DFT results

DFT-PBEsol predicts that tetragonal Mg2NaAlTe4 (I-42m) has a bulk modulus B of 31 GPa.
EAM (force field) predicts that Ni2AgAl5 (Imm2) (remark: doubtful: it relaxed to a cell whose proportions differ from the given one's by over 8%; without LO-TO splitting) has a highest-frequency Γ mode without LO–TO splitting of 296 cm-1.
optB88-vdW gives Sc4SiSe3 (Cmmm) an average DOS within approximately ±0.2 eV of the Fermi level of 0.467 states/eV per atom.
r2SCAN+rVV10 gives Ge2ZrF8 (C2/m) a formation enthalpy of -3.01 eV per atom.
DFT-HSE06 predicts that orthorhombic ordered Hg0.75Zn0.25S (Amm2) (Imm2 ordered phase) has a formation enthalpy of -0.38 eV per atom.
PET-MAD-S 1.6 (machine-learned potential) gives hexagonal InAlS3 (P6_3/mmc) (-1% equibiaxial strain in (10-10)) a strain energy of 1.477 meV atom⁻¹ and an average of the two in-plane principal stresses (tension taken as positive) of -1.181 GPa.
HSEsol gives rutile VO2 (P4_2/mnm) (+1.5% axial strain in the [110] direction) a largest local magnetic moment (spin contribution) of 1.030 μB.
LDA+SOC gives tetragonal MgMnCu2N (P4/mmm) (remark: not the ground state) an average DOS within approximately ±0.2 eV of the Fermi level of 0.470 states/eV per atom, a largest local magnetic moment (spin contribution) of 2.302 μB and a max. abs. orbital moment on a single atom of 0.029 μB.
rev-vdW-DF2 predicts that orthorhombic C6H3I3 (P2_12_12_1) has a CBM effective mass of 1.27 mₑ.
SevenNet-l3i5 (machine-learned potential) predicts that hexagonal VNiGe (P-6m2) has an average volume per atom of 12.9 Å³/atom.
DFT-PBEsol predicts that cubic TaRhCoZn (F-43m) has an a of 6.002 angstrom, a volumetric mass density of 12.54 g/cm³ and an avg. NN distance r_NN of 2.599 angstrom.
PET-MAD-S 1.6 (machine-learned potential) gives tetragonal Ni3Ga (I4/mmm) (+1.5% axial strain in the [110] direction) an average volume per atom of 11.1 Å³/atom.
DFT (LDA) gives NiAs-type AlAs (P63/mmc) an average volume per atom of 17.8 Å³/atom. In the lab, AlAs (F-43m) shows a volume of 22.67 Å³/atom (diffraction).
r2SCAN+D3(BJ) gives monoclinic C7H7NO2S4 (P2_1/c) a formation enthalpy of -0.22 eV per atom.
DFT-HSE06 gives monoclinic CuZnP2O7 (C2) a calculated electronic band gap of 3.47 eV.
DFT-r2SCAN predicts that rhombohedral Cu6S5Se (R3m) has an average DOS within approximately ±0.4 eV of the Fermi level of 0.775 states/eV per atom.
MS-PBEl predicts that trigonal In3AsSb2 (P-3m1) (ordering with P3m1 symmetry, 33% of pairs unlike) (remark: doubtful: it includes the strain energy of another functional's geometry) has a formation enthalpy of -0.01 eV per atom.
DFT-PBEsol gives tetragonal Sc4ZrFe5 (P4/mmm) a formation enthalpy of -0.10 eV per atom.
DFT-r2SCAN predicts that trigonal Ru5Ni2Si4 (P3m1) has an average volume per atom of 13.0 Å³/atom.
MACE-MPA-0 (machine-learned potential) predicts that tetragonal HfCrIr6 (P4/mmm) (remark: without LO-TO splitting) has a highest-frequency Γ mode without LO–TO splitting of 191 cm-1.
optB88-vdW gives PdTe (Fm-3m) (+1.5% biaxial strain in the (001) plane) a lowest optical phonon frequency at Γ (imaginary shown as negative) of 115.2 cm-1.
DFT-r2SCAN predicts that CO2 (Cmce) (at 1 GPa) has a CBM effective mass of 0.70 mₑ.
DFT-r2SCAN gives monoclinic LaFeIrSi2 (C2) an average volume per atom of 17.0 Å³/atom.
DFT (LDA) predicts that orthorhombic CS2 (Pbcn) (external pressure of 6 GPa) has a hole eff. mass (directional harmonic avg.) of 0.613 mₑ.
DFT-PBEsol predicts that tetragonal Fe4TiSi3 (P4/mmm) (+1% equibiaxial strain in (001)) has an average volume per atom of 10.8 Å³/atom.
PBEsol+DMFT predicts that tetragonal Ir8Ni (I4/mmm) has a highest long-lived on-site d-electron moment in the paramagnetic (PM) phase of 0.113 μB, a maximum instantaneous local moment of a d shell of 1.070 μB and an effective mass enhancement of 1.060.
DFT-r2SCAN gives orthorhombic ordered Sn0.75Ge0.25O2 (C222) a Voigt–Reuss–Hill shear modulus of 61.94 GPa, an isotropic Young's modulus in the Voigt–Reuss–Hill (VRH) scheme of 165.9 GPa, a Poisson's ratio ν_H in the Hill approximation of 0.339, a polycrystalline longitudinal elastic wave velocity v_l of 6.488 km/s and a v_t (polycrystal) of 3.201 km/s.
HSE03 predicts that Rh6ZnPt (Cmmm) has an average DOS within approximately ±0.2 eV of the Fermi level of 0.805 states/eV per atom.
DFT (LDA) gives trigonal RbMgCrF6 (P312) (remark: doubtful: it includes the strain energy of another functional's geometry) a formation enthalpy of -3.16 eV per atom.
DFT-PBEsol predicts that orthorhombic Mo2Co3Si4 (Imm2) (+1.2% equibiaxial strain in (001)) has an average DOS within approximately ±0.2 eV of the Fermi level of 0.769 states/eV per atom, a strain energy of 3.997 meV atom⁻¹ and an average of the two in-plane principal stresses (tension taken as positive) of 4.072 GPa.
DFT-r2SCAN predicts that tetragonal Mn4CoPtNi4 (P4/m) (+3% biaxial (001) strain at constant perpendicular cell length) (remark: not the ground state) has a magnetic moment per atom of 1.98 μB per atom.
DFT-r2SCAN predicts that cubic TiMnFePt (F-43m) (+0.75% equibiaxial strain in (001)) (remark: doubtful) has an average volume per atom of 14.1 Å³/atom.